formula  symmetry  case  theory  vacuum work function [eV]  experimental value
(001)-oriented ThAsS surface  P4/nmm  -  r2SCAN+rVV10  3.4  -
(01-14)-oriented Ti4TaB4N3 surface  P-3m1  -  PBEsol  3.8  -
Nb3Mo4  R-3m  (10-17) surface  r2SCAN  4.5  -
(107)-oriented WMo2Tc3Al surface  P4/mmm  -  r2SCAN  4.7  -
(30-34)-oriented Sc2WB6 surface  P63/mmc  -  r2SCAN  4.1  -
(001)-oriented Ta9Ir8AuGa2Ge7 surface  I-4m2  -  r2SCAN  4.5  -
(110)-oriented A15 Ta3Ge surface  -  -  r2SCAN  4.4  -
(0001)-oriented ZrPt3 surface  P63/mmc  -  r2SCAN+rVV10  5.1  -
(041)-oriented AcPb3 surface  Cmcm  -  r2SCAN  3.8  -
Cs2BaIr  Cmcm  (021) surface  r2SCAN+rVV10  2.0  -
(001)-oriented Cu2GeTe3 surface  Pnma  -  r2SCAN  5.0  -
(0001)-oriented Ni3In2Se2 surface  R-3m  treated as non-magnetic  PBEsol  4.6  -
(0001)-oriented SrIrO3 surface  R-3  -  r2SCAN  3.9  SrIrO3 (orthorhombic perovskite, Pnma): work function 5.3 eV (film, XPS secondary electron cut-off)
(101)-oriented Pd2B surface  Pnnm  -  r2SCAN  5.1  -
FeCoSi2  P21  (10-2) surface  r2SCAN  4.7  -
(110)-oriented Fe5CoB2 surface  Amm2  -  r2SCAN  5.0  -
(01-18)-oriented Th4CSe3 surface  R-3m  -  r2SCAN  2.5  -
(130)-oriented ZrSi2 surface  Cmcm  -  r2SCAN  4.2  ZrSi2 (Cmcm): work function 3.95 eV
Hf2TiNbN4  R-3m  (01-15) surface  r2SCAN  2.9  -
(001)-oriented MnAg3 surface  Imma  -  r2SCAN  4.1  -
V2BN  Cmcm  (010) surface  r2SCAN  3.5  -
(111)-oriented CaF2-type PtAl2 surface  -  -  r2SCAN  4.2  -
(001)-oriented ZrCr2 surface  I41/amd  -  r2SCAN  3.6  -
(20-21)-oriented Co3Sn2Ge surface  P6/mmm  -  r2SCAN  4.5  -